Simulation summary

crystal	symmetry	functional	remark	result	experimental value
rhombohedral La₂ZnSiO₆	No. 148	PBE0	-	computed least direct gap 6.82 eV; density 6.92 g/cm³; energy above competing phases 109 meV/atom	-
tetragonal SrCoCl₄	No. 88	r2SCAN+U+rVV10	-	computed least direct gap 3.72 eV	-
MnCrO2(OH)2	Pc	r2SCAN+U	-	computed least direct gap 1.79 eV	-
orthorhombic Mg(OH)₂ (magnesium hydroxide)	No. 31	r2SCAN+D3	-	computed least direct gap 5.28 eV	-
tetragonal Ba₂Ca₂As₂O	No. 139	DFT-r2SCAN	-	computed least direct gap 0.84 eV	-
tetragonal FrIBr	No. 139	DFT-r2SCAN	-	computed least direct gap 2.40 eV	-
monoclinic Li₅AsSe₄	No. 11	DFT-HSE06	-	computed least direct gap 0.74 eV	-
rhombohedral LuCd₂TaO₆	No. 146	r2SCANh	-	computed least direct gap 4.00 eV; density 8.61 g/cm³; energy above competing phases 46 meV/atom	-
orthorhombic K₂LiVS₄	No. 70	DFT-HSE06	-	computed least direct gap 2.55 eV	-
monoclinic KPrSiS₄	No. 4	HSEsol	4f levels left out	computed least direct gap 3.58 eV	-
hexagonal KCuZr(CN₂)₃	No. 173	r2SCANh	-	computed least direct gap 2.50 eV; density 3.07 g/cm³; energy above competing phases 65 meV/atom	-
KTl2CrCl6	R-3	DFT-HSE06	-	computed least direct gap 3.59 eV	-
LiFeSi₂O₆ pyroxene	No. 15	DFT-HSE06	-	computed least direct gap 4.17 eV; density 3.40 g/cm³	-
alpha-lithium boron nitride	-	DFT-HSE06	-	computed least direct gap 5.23 eV	-
orthorhombic Be₃(SO₄)₂Cl₂	No. 20	DFT-HSE06	-	computed least direct gap 7.82 eV; density 1.74 g/cm³; energy above competing phases 9 meV/atom	-
triclinic Tl₂CO₃·H₂O	No. 1	DFT-HSE06	-	computed least direct gap 4.41 eV	-
GaTeI	Pnnm	r2SCANh	-	computed least direct gap 2.46 eV; density 4.74 g/cm³; energy above competing phases -31 meV/atom	GaTeI (phase not stated): density 4.75 g/cm³
monoclinic LiCr₃O₈	No. 12	r2SCAN+U	-	computed least direct gap 1.97 eV	-
orthorhombic CrWO₄	No. 65	r2SCAN+U	-	computed least direct gap 1.14 eV	-
cadmium germanium phosphide chalcopyrite	-	DFT-HSE06	-	computed least direct gap 1.67 eV; density 4.56 g/cm³; energy above competing phases -14 meV/atom	band gap 1.8 eV (chalcopyrite, 298 K), density 4.48 g/cm³ (chalcopyrite)
tetragonal SrO₂ (strontium peroxide)	No. 139	DFT-HSE06	-	computed least direct gap 4.60 eV; density 4.74 g/cm³; energy above competing phases 27 meV/atom	density 4.78 g/cm³ (tetragonal, 298 K)
Ca2Be2AsP3	Pm	DFT-HSE06	-	computed least direct gap 0.21 eV	-
monoclinic Ba₂LaTaO₆	No. 14	DFT-HSE06	-	computed least direct gap 5.21 eV; density 7.12 g/cm³; energy above competing phases -14 meV/atom	-
monoclinic Pb₂ZnTeO₆	No. 12	DFT-HSE06	-	computed least direct gap 3.50 eV	-
tetragonal AgTcO₄ (silver pertechnetate)	No. 121	DFT-HSE06	-	computed least direct gap 2.37 eV	-
BaAg2Hg2S4	P-1	r2SCAN+rVV10	-	computed least direct gap 1.15 eV	-
trigonal LiYSe₂	No. 156	DFT-HSE06	-	computed least direct gap 3.76 eV; density 4.17 g/cm³	-
trigonal CsSb(PO₄)₂	No. 147	DFT-HSE06	-	computed least direct gap 5.43 eV	-
monoclinic K₂CrCl₄ (potassium tetrachlorochromate(II))	No. 14	r2SCAN+rVV10	-	computed least direct gap 1.79 eV	-
Be2SiO4	R-3	DFT-HSE06	-	computed least direct gap 7.95 eV	band gap 8.5 eV (single crystal, 300 K, estimate from VUV reflection and luminescence excitation spectra)
monoclinic Ca₂(CN₂)Te	No. 12	DFT-HSE06	-	computed least direct gap 2.93 eV	-
monoclinic ZrBrCl	No. 11	HSEsol	-	computed least direct gap 0.89 eV; density 4.53 g/cm³; energy above competing phases 57 meV/atom	-